When La5KS8 in I-4 is calculated with M05-2X, the theoretical band gap is 5.14 eV.
We ran HSE06 on IrCu6 in C2/m and found that its density of states within about 0.2 eV of the Fermi level is 0.340 states/eV per atom.
When Zr3InN in Pm-3m (-2% uniaxial strain along [001]) is calculated with PET-OMat-S (machine-learned potential), the volume is 18.4 Å³ per atom.
We ran PET-OMat-S (machine-learned potential) on Tl4CdHgSi2Se8 in P-42m (remark: without LO-TO splitting) and found that its highest zone-center phonon is 388 cm⁻¹.
When Sc3Ga2Al3N8 in Cmm2 is calculated with PET-OMAD-S (machine-learned potential) (remark: without LO-TO splitting), the highest zone-center phonon is 735 cm⁻¹.
When ScRu2 in Fd-3m is calculated with MACE-MPA-0 (machine-learned potential), the formation energy is -0.33 eV per atom.
When titanite-type CaSi2O5 in C2/c is calculated with HSE06, the volume is 10.1 Å³ per atom. As measured, it has a volume of 10.00 Å³/atom (diffraction).
We ran r2SCAN+rVV10 on C2H3AuClN in P2_1/m and found that its formation energy is -0.11 eV per atom.
We ran r2SCAN+rVV10 on SnGeSSe in Pm (+1.5% shear strain between [100] and [001]) and found that its electron effective mass is 0.31 electron masses.
When VRu3 in Pm-3m is calculated with HSE06, the bulk modulus is 322 GPa.
We ran r2SCAN on Sc3Cu2Ag3 in P-62m and found that its bulk modulus is 92 GPa.
When PbSrHf2O6 in P4/mmm (at 6 GPa) is calculated with PBEsol0, the theoretical smallest direct gap is 5.314 eV.